First-principles data

Ru$_4$PdSi$_5$ (P4/mmm) by PET-OMat-S (machine-learned potential) → volume 13 Å³/atom
CoAl$_3$ (P6$_3$/mmc) by MEAM (force field) → volume 14 Å³/atom
Eu$_2$H$_3$Br (P$\bar{3}$m1) by PBEsol → volume 16 Å³/atom
MnPd$_4$ (I4/m) by PBEsol (remark: not the ground state) → volume 14 Å³/atom
Co$_3$Al (I4/mmm) by PBEsol → volume 11 Å³/atom
Mn2Ru2Rh2SiGe (P-4m2) by PBEsol → volume 13 Å³/atom
Ca$_3$Ag$_2$Zn (P4/mmm) by r2SCAN → volume 25 Å³/atom
Pb$_6$Se$_5$Te (P$\bar{3}$m1) by r2SCAN → volume 30 Å³/atom
MgMnP (P4/nmm) by r2SCAN → volume 15 Å³/atom
MgPdGa (Pnma) by MACE-MPA-0 (machine-learned potential) (remark: doubtful: it relaxed to a cell whose proportions differ from the given one's by over 8%) → volume 17 Å³/atom
WAlO$_4$ (Pmmm) by r2SCAN → volume 10 Å³/atom; vs experiment: WAlO4 (C2/m): volume 9.78 Å³/atom (diffraction)
ScNiPt3Au (R3m) by MACE-MPA-0 (machine-learned potential) → volume 16 Å³/atom
ScTaRuFe (F$\bar{4}$3m) by PET-OMat-S (machine-learned potential) → volume 15 Å³/atom
Sc2C3N6 (R32) by PBEsol → volume 13 Å³/atom
Ba$_2$Pt$_2$InSnGe$_4$ (P4mm) by MACE-MPA-0 (machine-learned potential) → volume 24 Å³/atom
YSc$_2$CuAl$_3$Ge$_2$ (Amm2) by PBEsol → volume 18 Å³/atom